First-principles data

formula  symmetry  system  functional  volume [Å³/atom]  measured
AuGaSTe  #24  -  optB88-vdW  26.1  -
Li2O  Pnma  -1% uniaxial strain along [010]  rigid-ion Morse (force field)  7.7  unstrained Li2O (Fm-3m): volume = 8.23 Å³/atom (diffraction)
Al4SeS3Cl4  #1  -  HSE06+D3  26.0  -
CuTl3P2Te2  #115  -  PBEsol  28.9  -
GaAl4PSb4  #160  under biaxial strain of +1% in the (0001) plane  r2SCAN  27.9  -
chalcopyrite CdSnAs2  I-42d  -  HISS  27.8  -
Rh2In3  #164  under 8 GPa pressure  r²SCAN+rVV10  18.0  -
In2S  Cmcm  -3% biaxial strain in the (001) plane  r2SCAN  23.4  -
In2AlN3  #42  -  PBEsol  11.5  -
SiBr2Cl  #12  under 1.5 GPa pressure  BEEF-vdW  31.5  -
magnesium metasilicate perovskite  -  -  SCAN+rVV10  8.0  volume = 8.14 Å³/atom (298 K, diffraction)
Nb5Ga  #10  under uniaxial strain of +1.5% in the [100] direction  r2SCAN  17.6  -
CaC2N2Se2  #15  under uniaxial strain of +3.6% in the [010] direction  HSE06  19.4  -
TiMoGe4  F222  -  PET-OMAD-S (machine-learned potential)  15.1  -
Ru2CuAl3  #65  -  SevenNet-l3i5 (machine-learned potential)  13.4  -
KAgZn3S2O2  #8  -  LDA  16.0  -